{"compound": "Cs2HfF6", "space_group": "P-3m1", "method": "vdW-DF-cx", "remark": "without LO-TO splitting", "top zone-centre optical mode [1/cm]": 577}
{"compound": "CdSiP2", "space_group": "I-42d", "method": "r2SCAN0", "remark": "without LO-TO splitting", "top zone-centre optical mode [1/cm]": 499}
{"compound": "CuAs2O4", "space_group": "P42/mbc", "experimental value": "highest zone-centre phonon = 806.4 cm⁻¹ (tetragonal trippkeite (schafarzikite type), 295 K, Raman spectroscopy)", "method": "SCAN", "remark": "without LO-TO splitting", "top zone-centre optical mode [1/cm]": 783}
{"compound": "Mg3Al2Si3O12", "space_group": "Ia-3d, cubic", "method": "PBE0", "remark": "without LO-TO splitting", "top zone-centre optical mode [1/cm]": 1075}